Calculated properties

Within PBE, the hafnium zirconium molybdenum nitride HfZrMo₂N₄ (Pmm2) is found to have a theoretical Eg of 0.0 eV.

Within r²SCAN, LaTi2AlO6 (Pmn21) is found to have a magnetic moment per atom of 0.2 μB per atom.

Within PET-OMAD-S (machine-learned potential), Al₄P₂BiSb (Pmm2) (remark: without LO-TO splitting) is found to have a top zone-centre optical mode of 382 cm⁻¹.

Nb3Si (I-4) (-1.5% biaxial strain in the (001) plane) was studied in PBE, where its lattice strain Δd/d0 of the (001) planes equals 1.502 %.

CdI2-type platinum diselenide was studied in LDA, where its cell volume per atom equals 19 Å³/atom. In experiments on it, the volume is 20.18 Å³/atom (diffraction).

MgBaTe₂O₇ (Ama2) (+1.5% uniaxial strain along [100]) was studied in LAK (remark: doubtful), where its orientationally averaged effective hole mass (harmonic average) equals 1.970 m_e.

the tantalum arsenide Ta₅As₆ (P6₃/mcm) (on the lattice of Ta5P6) was studied in PBE, where its D(E) averaged from about 0.4 eV below to about 0.4 eV above EF equals 0.451 states/eV per atom.

rutile cobalt(II) fluoride was studied in PBE (remark: not the ground state), where its magnetic moment per atom equals 1.0 μB per atom.